Calculated properties

Calculations on CuCoNi (I4mm) with DFT-PBEsol yield a density of 9.372 g/cm³, a mean distance to the nearest neighbour of 2.425 Å, a lattice constant a of 2.461 Å, a lattice constant c of 10.60 Å and a mean distance from the Cu site to its 12 nearest neighbours of 2.498 Å.

With PET-OMat-S (machine-learned potential), we obtain for In2Ga2P3As (R3m) (+3% uniaxial strain along [0001], other dimensions held) an energy relative to the unstrained cell of 8.365 meV/atom and a uniaxial stress, positive in tension of 3.579 GPa.

Calculations on InN (F-43m) (-1% biaxial strain in the (001) plane) with GFN1-xTB (tight binding) yield an energy relative to the unstrained cell of 1.155 meV/atom and a mean in-plane stress, positive in tension of -1.071 GPa.

Calculations on the gallium aluminum oxide GaAlO3 (R3c, rhombohedral) with DFT-PBE yield a volume of 9.4 Å³/atom.

Calculations on MnFeNi2 (I-4m2) (-1.5% uniaxial strain along [100]) with DFT-PBEsol (remark: not the ground state; doubtful: the cells may be in different spin or electronic states, so their differences needn't come from the stated change) yield a volume of 11.1 Å³/atom.

Calculations on ordered Ga0.5Al0.5N (R3m, rhombohedral) ((11-20)-plane biaxial strain: +3%, cell clamped out of plane) with HSE06@PBE yield a theoretical band gap of 3.38 eV.

Calculations on Ni3Al4 intermetallic (C2/m, monoclinic) (-1% [010] uniaxial strain) with DFT-PBEsol yield a density of states within about 0.2 eV of the Fermi level of 0.491 states/eV per atom, an energy relative to the unstrained cell of 0.289 meV/atom and a uniaxial stress, positive in tension of -0.815 GPa.

With SevenNet-l3i5 (machine-learned potential), we obtain for WMoCuAl5 intermetallic (P4/mmm, tetragonal) a lowest optical phonon at the zone centre (negative if imaginary) of 58.07 cm⁻¹.

Calculations on ordered Hf0.5Ti0.5Si (Cmmm, orthorhombic) (at 20 gigapascals) with SevenNet-l3i5 (machine-learned potential) (remark: doubtful: it relaxed to a cell whose proportions differ from the given one's by over 8%) yield a volume of 14.0 Å³/atom.

With DFT-PBE, we obtain for L12 Nb3Si (with the lattice vectors of Nb3Ge) (remark: doubtful) a density of states within about 0.2 eV of the Fermi level of 0.980 states/eV per atom and a mean Fermi velocity of 2.923 10⁵ m/s.

Calculations on the yttrium lutetium oxide YLuO3 (P3m1, trigonal) ((0001) in-plane biaxial strain of +3.6%) with DFT-PBE (remark: without LO-TO splitting) yield a top optical phonon of 492 cm-1.

With DFT-r2SCAN, we obtain for GaAl2PAs2 (I-4m2) a hole mass (harmonic mean over directions) of 0.251 m_e.

Calculations on ordered ZnS0.5Te0.5 (R3m, rhombohedral) ((0001) in-plane biaxial strain of -1.6%) with HSE06@PBE yield a theoretical band gap of 1.09 eV. When unstrained ZnS0.5Te0.5 (alloy) is measured, the band gap is 2.36 eV.

With DFT-PBEsol, we obtain for the yttrium indium gallium oxide YInGa2O6 (P-3m1, trigonal) a lowest optical phonon at the zone centre (negative if imaginary) of 90.72 cm⁻¹.

Calculations on a two-dimensional (2D) nanosheet of ordered In0.5Ga0.5S (+0.5% uniaxial strain along the shortest lattice vector) with GLLB-SC yield a theoretical band gap of 3.14 eV.

Calculations on the indium gallium aluminum nitride In2GaAlN4 (P3m1, trigonal) with GW (G0W0@PBEsol) yield a theoretical smallest direct gap of 1.124 eV.

With DFT-PBEsol, we obtain for CaO6PbSnZr (F-43m, cubic) (remark: doubtful) a hole mass (harmonic mean over directions) of 1.450 m_e.

With DFT-r2SCAN, we obtain for CdZn3O4 (P4/mmm) a theoretical band gap of 0.50 eV. Experiment gives CdZn3O4 (alloy, P63mc) a band gap of 2.46 eV (film, near-band-edge luminescence).

With DFT-PBEsol, we obtain for Ni2PtPd intermetallic (C2/m, monoclinic) ((001) in-plane biaxial strain of -2%) a density of states within about 0.2 eV of the Fermi level of 1.472 states/eV per atom, a mean Fermi velocity of 2.627 10⁵ m/s, a spin polarisation near the Fermi level of -65.18 %, a largest spin moment on one atom of 0.766 μB, an energy relative to the unstrained cell of 11.42 meV/atom and a mean in-plane stress, positive in tension of -7.244 GPa.

Calculations on the lead zirconium tin oxide Pb2ZrSnO6 (I4mm, tetragonal) with HSE06@PBE yield a theoretical smallest direct gap of 3.749 eV.

With DFT-PBEsol, we obtain for CdPbSSe (R3m, rhombohedral) ((0001) in-plane biaxial strain of +0.8%) a lattice constant a of 4.100 Å, a lattice constant c of 19.71 Å, a density of 7.476 g/cm³, a mean distance to the nearest neighbour of 2.817 Å, a shortest distance from Se to its first shell of neighbours of 2.837 Å and a longest distance from Se to its first shell of neighbours of 3.009 Å.

With revPBE, we obtain for Au3Ag2Cu2Sn2 (P3m1) a density of states within about 0.2 eV of the Fermi level of 0.257 states/eV per atom.

Calculations on the tantalum niobium carbide Ta4Nb3C7 (R3m, rhombohedral) ((0001) in-plane biaxial strain of +2%) with vdW-DF-C09 yield a density of states within about 0.4 eV of the Fermi level of 0.336 states/eV per atom.

Calculations on the lead bismuth niobium oxide Pb2BiNbO6 (I4/m, tetragonal) with DFT-PBEsol yield a hole mass (harmonic mean over directions) of 0.432 m_e.

With GFN1-xTB (tight binding), we obtain for 2H-Ge (+0.5% [11-20] uniaxial strain) (remark: without LO-TO splitting) a top optical phonon of 231 cm-1. Experimentally, unstrained Ge (4-layer polytype, P63/mmc) has a highest zone-centre phonon of 299 cm⁻¹ (powder, Raman).

With DFT-PBEsol, we obtain for the lithium scandium chromium oxide LiScCr2O4 (Pmmm, orthorhombic) a net moment of 0.00 μB/atom.

With MACE-MPA-0+D3(BJ) (machine-learned potential), we obtain for the sodium sulfide Na2S (Pnma, orthorhombic) an energy relative to the Fm-3m structure of 20.22 meV/atom.

Calculations on C5Si7 (P3m1, trigonal) with GFN1-xTB (tight binding) yield a volume of 12.9 Å³/atom.

Calculations on Sn4S5Se3 (Cm) (at 2 GPa) with PBE+D3(BJ) yield a theoretical band gap of 0.46 eV. When SnS1.25Se0.75 (alloy, P-3m1) at ambient pressure is measured, the optical gap is 1.71 eV (300 K, piezoreflectance).

With r2SCAN0, we obtain for ordered CdS0.5Te0.5 (P3m1, trigonal) a theoretical smallest direct gap of 1.870 eV.

With DFT-PBEsol, we obtain for the hafnium manganese oxide HfMn5O6 (P-6, hexagonal) (remark: not the ground state) a net moment of 1.63 μB/atom.

Calculations on LaNiSnH2 (P63/mmc) with PET-OMat-S (machine-learned potential) yield a volume of 14.8 Å³/atom.